| Crystal | Symmetry | System | lab value | Functional | Remark | Mean atomic volume [A^3/atom] |
|---|---|---|---|---|---|---|
| 3R-TaSe2 | - | - | TaSe2 (P63/mmc): volume = 21.75 Å³/atom (diffraction) | rev-vdW-DF2 | - | 22.0 |
| Cr1 N2 Zn1 | P63mc | - | - | WC | - | 9.1 |
| Fe1 Mn4 | I4/m | - | - | SevenNet-l3i5 (machine-learned potential) | doubtful: it relaxed to a cell whose proportions differ from the given one's by over 8% | 10.8 |
| Al1 Mo2 Nb1 | P4/mmm | - | - | r²SCAN+SOC | - | 16.0 |
| NdPt2Si2 | I4/mmm | - | - | DFT (r2SCAN) | doubtful: the cell isn't fully relaxed | 17.7 |
| As2 Bi1 Hg2 Sb1 | Pc | superlattice, 2/2 stacking | - | PET-OMAD-S (machine-learned potential) | - | 26.7 |
| Al1 S1 | I4/mmm | - | - | DFT (r2SCAN) | - | 17.3 |
| Cu1 F1 S1 | C2/m | - | - | DFT (LDA) | - | 13.1 |
| VIr2 | C2/m | - | - | DFT (PBEsol) | - | 13.6 |
| La2 Si2 Ti1 Zr1 | P-4m2 | - | - | DFT (r2SCAN) | - | 23.9 |
| W2Pd4CdAu | R-3m | 1 + 1 superlattice | - | PET-OMAD-S (machine-learned potential) | - | 15.6 |
| Sn3SSeTe | Imm2 | - | - | DFT (PBEsol) | - | 27.0 |
| As1 S1 U1 | P4/nmm | - | volume = 20.18 Å³/atom (diffraction) | PET-OMat-S (machine-learned potential) | - | 20.0 |
| 4H-SiC | - | - | SiC (24-layer polytype, R3m): volume = 10.37 Å³/atom (diffraction) | DFT (PBEsol) | - | 10.3 |
| Pt1 S1 Se3 Sn1 | Cm | - | - | rev-vdW-DF2 | - | 23.1 |
| Ag1 Au1 C2 O6 | R32 | superlattice, 2/2 stacking | - | DFT (r2SCAN) | - | 11.6 |
| Ir3 Ta1 | P63/mmc | - | Ir3 Ta1 (Pm-3m): volume = 14.67 Å³/atom (diffraction) | mBEEF | - | 14.3 |
| LaAlTe2 | Pm | - | - | DFT (r2SCAN) | - | 29.7 |
| Ba2 Br1 Cl1 H2 O2 | P3m1 | superlattice, 2/2 stacking | - | optPBE-vdW | - | 23.2 |
| La2Ir3NiAs2P2 | P-4m2 | 1 + 1 superlattice | - | MACE-MPA-0 (machine-learned potential) | - | 17.9 |
| C15 HfCr2 | - | - | - | MS-B86bl | - | 14.4 |
| In1 N1 Zr2 | R-3m | - | - | MACE-MPA-0 (machine-learned potential) | - | 17.6 |
| Pb2 S1 Se1 Sn2 Te2 | R3m | superlattice, 2/2 stacking | - | PET-MAD-S 1.6 (machine-learned potential) | - | 30.5 |
| body-centered cubic Pd | - | - | Pd (Fm-3m): volume = 14.75 Å³/atom (diffraction) | DFT (PBEsol) | - | 14.7 |
| Ir2 Si1 Zr1 | Cmcm | - | - | DFT (PBEsol) | - | 15.3 |
| Hf2OsIn3 | P63/mmc | - | - | DFT (PBEsol) | - | 19.5 |
| Al2 Mg4 Ni1 Pd1 | P-6m2 | superlattice, 3/3 stacking | - | MACE-MPA-0 (machine-learned potential) | - | 17.5 |
| Ag1 Ir2 Mo4 Pt1 | Pmm2 | - | - | SG4 | - | 14.8 |
| CuInSeS | I212121 | 1 + 1 superlattice | - | DFT (PBEsol) | - | 22.4 |
| As1 Bi1 La1 Pd1 Rh1 | P4/nmm | - | - | DFT (PBEsol) | - | 21.0 |
| BaAg2SbAs | I4mm | 3 + 3 superlattice | - | MACE-MPA-0 (machine-learned potential) | - | 26.0 |
| MnNi2Pd2Cu3 | P4/mmm | 2 + 2 superlattice | - | DFT (PBEsol) | not the ground state | 12.1 |